First-principles data

monoclinic TlNaSb2Se4 [C2/m]; SevenNet-0 (machine-learned potential); cell volume per atom: 28.3 Å3/atom
orthorhombic Rb2Se3 [Cmc2_1], uniaxial strain ε = -1.5% along [010]; PET-OMat-S (machine-learned potential); cell volume per atom: 35.7 Å3/atom [measured: unstrained Rb2Se3 (Cmc21): volume 34.02 Å³/atom (diffraction)]
hexagonal CuCs3O [P6_3/mmc]; PET-OMAD-S+D3(BJ) (machine-learned potential); cell volume per atom: 32.9 Å3/atom
Mn2NiGaN [P4/mmm]; DFT (PBEsol); cell volume per atom: 10.5 Å3/atom
orthorhombic Al2ScLaO6 [Imm2], at p = 3 GPa; DFT (PBEsol); cell volume per atom: 10.1 Å3/atom
monoclinic AgLaSTe [P2_1/c]; DFT (PBE); cell volume per atom: 25.7 Å3/atom
orthorhombic MnCs2S2 [Ibam], uniaxial strain ε = -1% along [001]; PET-OMat-S+D3(BJ) (machine-learned potential); cell volume per atom: 32.1 Å3/atom [measured: unstrained MnCs2S2 (Ibam): volume 33.54 Å³/atom (diffraction)]
SnAl2HfO6 [R3]; MACE-MPA-0 (machine-learned potential); cell volume per atom: 11.1 Å3/atom